crystal, symmetry, functional, cell volume per atom [Å3/atom], experiment
monoclinic double perovskite strontium gadolinium tantalate, -, r²SCAN+rVV10, 14.2, -
Cd2PCl, Pna21, r²SCAN+rVV10, 27.2, -
AlHfTaO₆, #102, HSE06, 11.0, -
WC-type zirconium monosulfide, #187, r²SCAN+rVV10, 17.8, ZrS (P4/nmm): volume = 19.88 Å³/atom (diffraction)
Ca7Mg2Te4Se5, P-3m1, r²SCAN, 27.5, -
AgZnBeAlTe₄, #82, r²SCAN+rVV10, 27.6, -
RhCuGa2, Fm-3m, r²SCAN, 13.4, -
Cu₂CdSiS₄, #31, r²SCAN+rVV10, 18.9, volume = 19.24 Å³/atom (diffraction)